formula; space group; system; theory; remark; result
(10-12)-oriented hexagonal Sc2GaTe surface; P63/mmc, No. 194; -; LDA; -; surface formation energy 0.76 J/m^2
(101)-oriented monoclinic Zr3SnMo8O32 surface; C2, No. 5; -; r²SCAN; -; surface formation energy 0.72 J/m^2
cubic MgCd3O4; P-43m, No. 215; interstitial Al atom; the study of a defect (r2SCAN, against HSE06's band edges); -; "ΔE_f of the defect at midgap under optimal growth conditions for its formation -0.87 eV; interstitial formation energy at mid-gap (elemental reference) -5.52 eV"
Hf6CN5; C2/m; pH: 1; a Pourbaix diagram (r2SCAN, with tabulated energies of ions and oxides); -; "ΔG_pbx (pH 1, 0.3 V) 2.27 eV per atom; fraction of non-O, non-H atoms dissolved or released as gas at pH 1 and 0.3 V 50 %; volume ratio of oxygen-containing solid products to the parent phase at pH 1 and 0.3 V 1.5"
(112)-oriented tetragonal Ta3Mo4 surface; I4/mmm, No. 139; -; r²SCAN; -; surface formation energy 3.15 J/m^2
trigonal Mg32Nb15AsO72; P3, No. 143; -; HSE; -; calculated E_g (with SOC) 5.26 eV
LaPd2B2C; I4/mmm; (112) surface; r²SCAN; -; work function 3.64 eV
tetragonal Zn5TeSe4; I-4m2, No. 119; -; a fit to the RPA's screening (on r2SCAN's bands); -; inverse screening length 1.20 Å⁻¹
Ba6La2Fe4O15; Cc; -; r2SCAN+U; -; "mass per unit volume 5.94 g/cm³; formation energy ΔE_cp relative to the most competing phases -13 meV atom⁻¹"
CaNiIn2; Cmcm; (010) surface; r²SCAN; on (010), with the saddle 0.37 eV below the gas; r2SCAN activation energy for H2O dissociation from the gas phase 0.00 eV
NaPrTiO4; P4/nmm; -; r²SCAN; 4f moments left out; net magnetic moment μ 0.00 Bohr magnetons per atom
cubic Rb2TiTeO6; Fm-3m, No. 225; -; HSE; -; calculated direct gap E_g^dir 2.67 eV
Mg3Te2Se; Cc; interstitial H; the study of a defect (r2SCAN+rVV10, against HSE06's band edges); -; ΔE_f of the defect at midgap under optimal growth conditions for its formation 1.81 eV
orthorhombic ZnSiAsP; I212121, No. 24; -; r2SCAN+rVV10; -; atomic volume 19.9 Å³ per atom
Cu2MgP2S6; R3; -; HSE06+D3; -; net magnetic moment μ 0.00 Bohr magnetons per atom
monoclinic Rb6AlSb3; P21/m, No. 11; -; DD-r2SCANH with spin-orbit coupling; -; E_g^dir − E_g (DD-r2SCANH) 0.13 eV
orthorhombic MnCoP; Pnma, No. 62; -; r²SCAN; -; "mass per unit volume 7.10 g/cm³; formation energy ΔE_cp relative to the most competing phases -103 meV atom⁻¹; crystal binding energy relative to isolated atoms 4.42 eV per atom; Fermi-level density of states 0.29 per eV per atom"
triclinic CaNbO4; P-1, No. 2; -; DD-r2SCANH with spin-orbit coupling; -; E_g^dir − E_g (DD-r2SCANH) 0.05 eV
FeCr2Te4; C2/m; (20-1) surface; r²SCAN; -; "energy of hydrogen adsorption with the regularized-restored SCAN (r²SCAN) functional 0.51 eV; OH adsorption energy (r2SCAN) 0.035 eV; r2SCAN adsorption energy of H relative to that of OH 0.47 eV"
(111)-oriented cubic Ta3CoAl2C surface; Fd-3m, No. 227; -; r²SCAN; on the Ta side of (111), N next to Ta, H to Co and Ta; "kinetic barrier to dissociation of surface-bound NH3 with the r2SCAN meta-GGA 0.64 eV; r2SCAN dissociative adsorption energy of NH3 (adjacent fragments) -2.18 eV; energy of the NH3 dissociation transition state with the r2SCAN functional -0.688 eV"
(10-10)-oriented trigonal Mg5CdS6 surface; P31m, No. 157; -; r²SCAN; -; surface formation energy 0.60 J/m^2
(10-1)-oriented monoclinic Hf5TiN6 surface; C2/m, No. 12; -; r²SCAN; -; surface formation energy 1.62 J/m^2
LaNi4Si; Cmmm; temperature: 1600; PET-MAD, by classical dynamics at 300 K; -; linear thermal expansion coefficient at 300 K from molecular dynamics with a universal interatomic potential 12.6 ppm/K
La3VO6; Cmc21; -; r2SCAN+U+rVV10; -; "shear modulus of elasticity 45 GPa; Young's modulus E 121 GPa"
tetragonal KYCu2O4; P4/mmm, No. 123; -; r²SCAN; -; calculated bandgap energy 0.25 eV
(001)-oriented orthorhombic KSbTeO6 surface; Imma, No. 74; -; r²SCAN; -; surface formation energy 1.19 J/m^2
(110)-oriented tetragonal MgCdZn2Se4 surface; I-42m, No. 121; -; r2SCAN+rVV10; from the mean of two faces 0.3 eV apart; "semi-local DFT electron affinity (EA) 4.21 eV; semilocal ionization energy 6.12 eV"
(10-11)-oriented rhombohedral MoCo surface; R-3m, No. 166; -; r²SCAN; -; surface formation energy 2.96 J/m^2
(110)-oriented tetragonal HoCoC surface; P42/mmc, No. 131; -; r²SCAN; -; surface formation energy 2.34 J/m^2
Ba4Zr3TiO12; P4/mmm; -; HSE; -; "mass per unit volume 6.20 g/cm³; formation energy ΔE_cp relative to the most competing phases 13 meV atom⁻¹"
orthorhombic Mn2CoSn; Imm2, No. 44; -; r²SCAN; -; "shear modulus of elasticity 43 GPa; Young's modulus E 113 GPa"
monoclinic MnAlCl6; C2, No. 5; -; HSE; -; calculated bandgap energy 1.50 eV